First-principles data

Within PBE0, P substituting for S (next to 2 Sn and 1 Ti) in TiSn3S8 [R-3m] (1 in 16) is found to have a calculated largest spacing between adjacent energy levels near the Fermi level of 1.757 eV, a calculated gap between the highest occupied and lowest unoccupied levels of 1.757 eV, a total magnetic moment per cell of 1 Bohr magnetons and a maximum spin magnetic moment on a single atom of 0.339 Bohr magnetons.

MgZn2S2Se [Cm, no. 8] was studied in GW (G0W0@HSE06), where its calculated largest spacing between adjacent energy levels near the Fermi level equals 3.806 eV and its calculated gap between the highest occupied and lowest unoccupied levels equals 3.806 eV.

Within GW (G0W0@r2SCAN), a silicon atom occupying an oxygen lattice site in delafossite copper indium oxide [R-3m, no. 166] (1 out of 26) is found to have a calculated largest spacing between adjacent energy levels near the Fermi level of 1.400 eV and a calculated gap between the highest occupied and lowest unoccupied levels of 1.400 eV.

Within HSE06+D3(BJ), a neutral tin vacancy (site 2 of 2) in Sn4PtS10 [P-3m1, no. 164] (calculated in a cell of 45 atoms) is found to have a calculated largest spacing between adjacent energy levels near the Fermi level of 0.864 eV and a calculated gap between the highest occupied and lowest unoccupied levels of 0.864 eV.

Within CAM-B3LYP+SOC, a bismuth atom occupying an antimony lattice site in GaAl3Sb4 [I-42m, no. 121] (1 out of 20) is found to have a calculated largest spacing between adjacent energy levels near the Fermi level of 3.610 eV and a calculated gap between the highest occupied and lowest unoccupied levels of 3.610 eV.

Within DSH, an antimony atom occupying a copper lattice site in copper metasilicate (CuSiO3) [Pmma, no. 51] (1 out of 8) (remark: not the ground state; doubtful: the run may have ended in a false, metastable or unconverged electronic or spin state) is found to have a calculated largest spacing between adjacent energy levels near the Fermi level of 5.033 eV and a calculated gap between the highest occupied and lowest unoccupied levels of 0.960 eV. Experiment gives undoped CuSiO3 (dehydrated dioptase, R-3) a band gap of 3.52 eV (powder, 300 K, UV-VIS reflectance).

Within HSE06 hybrid DFT, In4Al3Sb7 [Cm, no. 8] is found to have a calculated largest spacing between adjacent energy levels near the Fermi level of 0.904 eV and a calculated gap between the highest occupied and lowest unoccupied levels of 0.904 eV.

A neutral scandium-on-germanium antisite defect in YScGe2O7 [C2, no. 5] (calculated in a cell of 33 atoms) was studied in DFT (PBEsol), where its calculated largest spacing between adjacent energy levels near the Fermi level equals 4.058 eV and its calculated gap between the highest occupied and lowest unoccupied levels equals 0.000 eV.

silica (SiO2) [Cmc2_1, no. 36] was studied in DD-r2SCANH, where its calculated largest spacing between adjacent energy levels near the Fermi level equals 10.60 eV and its calculated gap between the highest occupied and lowest unoccupied levels equals 10.60 eV. Experiment gives SiO2 (phase not stated) a band gap of 9.0 eV (300 K).

Within r2SCAN meta-GGA, a neutral antimony vacancy (site 4 of 5) in In3GaAlSb5 [Imm2, no. 44] (calculated in a cell of 30 atoms) is found to have a calculated largest spacing between adjacent energy levels near the Fermi level of 0.311 eV and a calculated gap between the highest occupied and lowest unoccupied levels of 0.000 eV.

Within DFT (PBEsol), S substituting for O in Ba2Mn2As2O [C2/m] (1 in 4) is found to have a calculated largest spacing between adjacent energy levels near the Fermi level of 0.590 eV and a calculated gap between the highest occupied and lowest unoccupied levels of 0.590 eV.

An aluminum atom occupying a silicon lattice site (next to 2 Ge and 2 Si) in Ge2Si [C2, no. 5] (1 out of 16) was studied in HSE06 hybrid DFT, where its calculated largest spacing between adjacent energy levels near the Fermi level equals 1.222 eV and its calculated gap between the highest occupied and lowest unoccupied levels equals 0.000 eV.

LaZrSbO6 [P312] was studied in r2SCAN+D3(BJ), where its calculated largest spacing between adjacent energy levels near the Fermi level equals 4.040 eV and its calculated gap between the highest occupied and lowest unoccupied levels equals 4.040 eV.

Mg2AgInSe4 [I-42m] was studied in PBEsol+D3, where its calculated largest spacing between adjacent energy levels near the Fermi level equals 1.220 eV and its calculated gap between the highest occupied and lowest unoccupied levels equals 1.220 eV.

Within r2SCAN meta-GGA, a selenium atom occupying a copper lattice site in CZTS (Cu2ZnSnS4) [I-42m, no. 121] (1 out of 10) is found to have a calculated largest spacing between adjacent energy levels near the Fermi level of 0.367 eV and a calculated gap between the highest occupied and lowest unoccupied levels of 0.000 eV.

Cu2SiS3 [Cmc2_1, no. 36] was studied in DSH, where its calculated largest spacing between adjacent energy levels near the Fermi level equals 3.065 eV and its calculated gap between the highest occupied and lowest unoccupied levels equals 3.065 eV. Experimentally, Cu2SiS3 (Cc) has a band gap of 2.56 eV (powder).

zinc selenite (ZnSeO3) [Pnma, no. 62] was studied in PBEsol+D3(BJ), where its calculated largest spacing between adjacent energy levels near the Fermi level equals 3.555 eV and its calculated gap between the highest occupied and lowest unoccupied levels equals 3.555 eV.

Within HSE06 hybrid DFT, a neutral Te vacancy (site 2 of 7) in Cd2Zn5Te7 [R3m] (42-atom cell) is found to have a calculated largest spacing between adjacent energy levels near the Fermi level of 1.775 eV and a calculated gap between the highest occupied and lowest unoccupied levels of 1.775 eV.

Within DD-r2SCANH, zircon-type bismuth vanadate is found to have a calculated largest spacing between adjacent energy levels near the Fermi level of 4.374 eV and a calculated gap between the highest occupied and lowest unoccupied levels of 4.374 eV.

Within HSE06 hybrid DFT, RbAg2PS2Se2 [C2, no. 5] is found to have a calculated largest spacing between adjacent energy levels near the Fermi level of 1.897 eV and a calculated gap between the highest occupied and lowest unoccupied levels of 1.897 eV.

Within DD-r2SCANH, a neutral chlorine vacancy (site 2 of 2) in Cs2NbOCl5 [I4mm, no. 107] (calculated in a cell of 36 atoms) is found to have a calculated largest spacing between adjacent energy levels near the Fermi level of 2.712 eV, a total magnetic moment per cell of 1 Bohr magnetons and a maximum spin magnetic moment on a single atom of 0.814 Bohr magnetons.

Within HSE06 hybrid DFT, a neutral gallium vacancy (site 2 of 3) in InGa5P4As2 [C222, no. 21] (calculated in a cell of 24 atoms) is found to have a calculated largest spacing between adjacent energy levels near the Fermi level of 1.328 eV and a calculated gap between the highest occupied and lowest unoccupied levels of 0.000 eV.

Within HSE06 hybrid DFT, a lead atom occupying an antimony lattice site (next to 1 Co, 1 Rh and 2 Sb) in RhCo3Sb12 [R-3, no. 148] (1 out of 24) is found to have a calculated largest spacing between adjacent energy levels near the Fermi level of 0.382 eV and a calculated gap between the highest occupied and lowest unoccupied levels of 0.000 eV.

A bismuth atom occupying a zinc lattice site in Tl2ZnSnSe4 [I-42m, no. 121] (1 out of 4) was studied in r2SCAN meta-GGA, where its calculated largest spacing between adjacent energy levels near the Fermi level equals 1.033 eV and its calculated gap between the highest occupied and lowest unoccupied levels equals 0.000 eV.

A cerium atom occupying a lanthanum lattice site in BaLa2ZnS5 [I4/mcm, no. 140] (1 out of 8) was studied in PBEsol+SOC, where its calculated largest spacing between adjacent energy levels near the Fermi level equals 1.164 eV and its calculated gap between the highest occupied and lowest unoccupied levels equals 0.000 eV.

Within DFT (PBEsol), BaH2At [Cm, no. 8] is found to have a calculated largest spacing between adjacent energy levels near the Fermi level of 2.694 eV and a calculated gap between the highest occupied and lowest unoccupied levels of 2.694 eV.

Within HLE17, a chlorine atom occupying an iodine lattice site in RbH2SeI [Pmma, no. 51] (25% Cl substitution) is found to have a calculated largest spacing between adjacent energy levels near the Fermi level of 4.465 eV and a calculated gap between the highest occupied and lowest unoccupied levels of 4.465 eV.

A niobium atom occupying a magnesium lattice site in cubic magnesium peroxide (1 out of 8) was studied in r2SCAN meta-GGA, where its calculated largest spacing between adjacent energy levels near the Fermi level equals 1.811 eV and its calculated gap between the highest occupied and lowest unoccupied levels equals 1.811 eV. In the lab, MgO2 (Pa-3) shows an optical gap of 4.41 eV (nanostructure, UV-Vis absorption).

Sn substituting for Si in CdZn3Si2O8 [Imm2] (1 in 4) was studied in HSE06 hybrid DFT, where its calculated largest spacing between adjacent energy levels near the Fermi level equals 3.148 eV and its calculated gap between the highest occupied and lowest unoccupied levels equals 3.148 eV.

A neutral native francium interstitial in Fr4AuCl3 [Cmmm, no. 65] (calculated in a cell of 32 atoms) was studied in HSE06 hybrid DFT (remark: doubtful: the moment doesn't fit the electron count, so bands are partly filled on this k-mesh), where its calculated largest spacing between adjacent energy levels near the Fermi level equals 3.385 eV, its calculated gap between the highest occupied and lowest unoccupied levels equals 0.000 eV, its total magnetic moment per cell equals 0.500 Bohr magnetons and its maximum spin magnetic moment on a single atom equals 0.032 Bohr magnetons.

Mg2ZrO4 [Fd-3m, no. 227] was studied in LAK, where its calculated largest spacing between adjacent energy levels near the Fermi level equals 5.478 eV and its calculated gap between the highest occupied and lowest unoccupied levels equals 5.478 eV.

A neutral native oxygen interstitial in Mn3WO6 [R-3, no. 148] (calculated in a cell of 40 atoms) was studied in BEEF-vdW (remark: not the ground state), where its calculated largest spacing between adjacent energy levels near the Fermi level equals 0.870 eV and its calculated gap between the highest occupied and lowest unoccupied levels equals 0.870 eV.